Computed values

α-titanium in P6_3/mmc, -3.6% biaxial strain in (0001), no Poisson relaxation; DFT-LDA; electronic density of states near the Fermi level (within about 0.2 eV) 1.066 states/eV per atom; free-carrier plasma energy averaged over all directions 4.032 eV; in-plane Drude plasma frequency 3.862 eV; unscreened plasma frequency along c 4.351 eV; mean ρ_0 × λ over crystal directions 10.80 10⁻¹⁶ Ω m²; (ρλ)_ab 12.68 10⁻¹⁶ Ω m² [observed: unstrained Ti (P63/mmc): plasma energy = 2.52 eV (Drude fit by eye to infrared optical constants)]
copper vanadium selenide in P-43m; PET-OMAD-S (machine-learned potential); average lattice thermal conductivity at room temperature 7.307 W/mK; lattice thermal conductivity (κ_xx + κ_yy + κ_zz)/3 at room temperature with one isotope per element 7.469 W/mK [observed: thermal conductivity = 5.79 W/(m K) (295 K, home-made apparatus)]